Calculated properties

PBEsol predicts that HfO8TiV2 (space group Pm) has a magnetic moment per atom of 0.2 μB/atom.

LDA predicts that the AlCoNiRu(110) surface (space group F-43m) (slab thickness = 8.1 Å) has a magnetic moment per atom of 0.4 μB/atom.

In the lab, AlCo2Fe (Fm-3m) shows a saturation moment per atom of 1.32 μB (low temperature compared to Tc, SQUID magnetometry). PW91 gives AlCo2Fe (space group P4/mmm) a magnetic moment per atom of 1.2 μB/atom.

RPBE gives the B2FeNi(010) surface (space group Amm2) (slab thickness = 7.1 Å) a magnetic moment per atom of 0.4 μB/atom.

When FeRh (Pm-3m) is measured, the saturation moment per atom is 1.85 μB (CsCl-type, polycrystal, 52.0 at.% Rh; high-temperature ferromagnetic phase, extrapolated to 0 K, magnetization). PBEsol gives B2 iron rhodium a magnetic moment per atom of 2.1 μB/atom.

WC gives a (100) film of titanium monosilicide (TiSi) (~7 Å thick, outermost Ti replaced by V) a magnetic moment per atom of 0.0 μB/atom.

PBE predicts that Cr5S3Te5 (space group Cm) has a magnetic moment per atom of 1.1 μB/atom.

LDA predicts that the Al2CoPt(110) surface (space group P4/mmm) (slab thickness = 8.5 Å) has a magnetic moment per atom of 0.0 μB/atom.

PBE predicts that the CoFe(001) surface (space group Imma) (slab thickness = 12.1 Å) has a magnetic moment per atom of 2.3 μB/atom.

PBEsol gives chromium niobate (CrNbO4) (space group I-4m2) a magnetic moment per atom of 0.5 μB/atom.

PBE gives the CoCuFe2(110) surface (space group Pmmm) (slab thickness = 4.2 Å) a magnetic moment per atom of 1.8 μB/atom.

PBEsol gives FeGeNi4O8 (space group F-43m) (remark: not the ground state) a magnetic moment per atom of 0.9 μB/atom.

PBEsol predicts that the GeMnPd(10-10) surface (space group P-62m) (slab thickness = 4.1 Å) has a magnetic moment per atom of 1.3 μB/atom.

r²SCAN predicts that the CoFe2Ni(100) surface (space group Imm2) (slab thickness = 7.4 Å) has a magnetic moment per atom of 2.1 μB/atom.

LDA gives HfO4V (space group Cmmm) a magnetic moment per atom of 0.2 μB/atom.

PBEsol predicts that the N2TaV(11-20) surface (space group P-6m2) (slab thickness = 7.1 Å) has a magnetic moment per atom of 0.2 μB/atom.

PBEsol gives FeMn (space group Pm-3m) a magnetic moment per atom of 1.5 μB/atom.

PW91 predicts that CoNiPt2 (space group Pmmm) has a magnetic moment per atom of 0.8 μB/atom.

PBE predicts that the F6K2MgMn(110) surface (space group C2/m) (slab thickness = 9.3 Å) has a magnetic moment per atom of 0.5 μB/atom.

PBEsol predicts that a (100) film of AlLi2O4V (about 10 Å thick, orientation given in the ordered crystal's axes, with cobalt in place of the outermost vanadium) has a magnetic moment per atom of 0.3 μB/atom.

PBEsol predicts that the (11-20) surface of CrZnTe2 (space group R-3m) (7.9 Å film) (remark: not the ground state) has a magnetic moment per atom of 1.0 μB/atom.

Experimentally, FeNi3 (Pm-3m) has a saturation moment per atom of 1.183 μB (magnetic induction). r²SCAN predicts that L12 FeNi3 (space group Pm-3m) has a magnetic moment per atom of 1.3 μB/atom.

Experiment gives Fe (Im-3m) a saturation moment per atom of 2.216 μB (near 0 K). r2SCAN+rVV10 gives bcc iron a magnetic moment per atom of 2.6 μB/atom.

r²SCAN predicts that the hexagonal vanadium disilicide(0001) surface (slab thickness = 6.3 Å) has a magnetic moment per atom of 0.4 μB/atom.